Compound	Symmetry	System	Functional	Remark	Result	expt.
orthorhombic W2MoVS8	#25	(010) biaxial strain, ε = -2%	GFN1-xTB (tight binding)	-	volume 16.1 Å³ per atom	-
hexagonal Li2AuAgZn2	#187	-	SevenNet-l3i5 (machine-learned potential)	-	lowest optical phonon at the zone centre (negative if imaginary) -35.90 cm⁻¹	-
rhombohedral Ba3Ag2	#148	ε_[11-20] = +2%, uniaxial	MACE-MPA-0 (machine-learned potential)	-	volume 42.0 Å³ per atom	-
Mg2CdZnSe4	P4mm	-	DFT (PBE)	doubtful: so small a gap may close between the k-points	computed band gap 0.09 eV	-
orthorhombic Ba2SrZr3O9	#25	-	DFT (PBE)	-	density 5.757 g/cm³; mean distance to the nearest neighbour 2.257 Å; lattice constant a 4.215 Å; lattice constant b 12.64 Å; lattice constant c 4.222 Å; mean distance from the Zr site to its 6 nearest neighbours 2.109 Å	-
tetragonal CdZnTe2	#115	-	hybrid DFT (HSE06)	-	computed band gap 1.97 eV	-
cubic Cu2O	#224	ε_[110] = -1%, uniaxial	MACE-MPA-0 (machine-learned potential)	-	energy relative to the unstrained cell 0.095 meV/atom; uniaxial stress, positive in tension -0.225 GPa	-
tetragonal CuSn2ZnO4	#99	pressurized to 6 GPa	rVV10	-	density of states within about 0.2 eV of the Fermi level 0.227 states/eV per atom	-
orthorhombic Ca2RuO4	#64	ε_[010] = +0.75%, uniaxial	DFT (PBEsol)	-	density of states within about 0.4 eV of the Fermi level 0.418 states/eV per atom; spin polarisation near the Fermi level -8.79 %; largest spin moment on one atom 0.828 μB; energy relative to the unstrained cell 0.215 meV/atom; uniaxial stress, positive in tension 0.845 GPa	unstrained Ca2RuO4 (S-Pbca (insulating)): ordered moment = 1.3 μB (for Ru, neutron powder diffraction)
rhombohedral Al3V2As3	#155	-	DFT-LDA	doubtful: it includes the strain energy of another functional's geometry	energy of formation -0.06 eV per atom	-
rhombohedral BaFe2TiO6	#146	ε_[0001] = +2%, uniaxial	HSEsol	-	net moment 0.00 μB per atom	-
trigonal Al3As2Sb	#156	(0001) biaxial strain, ε = +1%	DFT (PBEsol)	-	lowest optical phonon at the zone centre (negative if imaginary) 36.01 cm⁻¹	-
rhombohedral WSSe	#160	-	GFN1-xTB (tight binding)	-	computed band gap 1.43 eV	WSSe (R3m): optical gap = 1.77 eV (film, 1 layer, 295 K, micro-photoluminescence peak)
orthorhombic Au2Cu2In3Sn	#25	(010) biaxial strain, ε = +1%	DFT (r2SCAN)	-	longest distance from Cu to its first shell of neighbours 3.107 Å; strain normal to the (010) plane -1.642 %	-
cubic Ge3C5	#215	-	optB86b-vdW	-	computed smallest direct gap 1.713 eV	-
NaAg3I4	P-43m	+1.5% biaxial strain in the (001) plane	DFT (PBEsol)	-	volume 36.1 Å³ per atom	-
tetragonal SnSi4Ge5	#119	(001) biaxial strain, ε = -2.4%	PET-OMat-S (machine-learned potential)	-	volume 22.7 Å³ per atom	-
CsCl-type RuAl	-	-	PET-OMat-S (machine-learned potential)	-	shear modulus (Hill average) 95.85 GPa; Young's modulus (Hill average) 247.1 GPa; elastic constant C11 282.3 GPa; elastic constant C12 151.2 GPa; elastic constant C44 123.6 GPa; Poisson's ratio (Hill average) 0.289	shear modulus = 106 GPa (polycrystal, experimental column of Table 8), Young's modulus = 267 GPa, Poisson's ratio = 0.28 (polycrystal, experimental column of Table 8)
tetragonal Ni6SbTe2	#107	-	DFT (PBEsol)	-	computed band gap 0.00 eV	-
cubic Pd2AgAu	#225	-	EAM (force field)	-	volume 16.0 Å³ per atom	-
trigonal Al2NP	#156	-	RPBE	-	energy of formation -0.61 eV per atom	-
trigonal Cs4Au6S5	#157	ε_[0001] = +0.5%, uniaxial	HSE06@PBE	-	computed smallest direct gap 3.159 eV	-
monoclinic In2GaPAs2	#8	(001) biaxial strain, ε = -1%	SevenNet-l3i5 (machine-learned potential)	without LO-TO splitting	top optical phonon 335 cm⁻¹	-
rhombohedral K4HgP2	#166	-	DFT (PBE)	-	volume 36.7 Å³ per atom	volume = 35.78 Å³/atom (diffraction)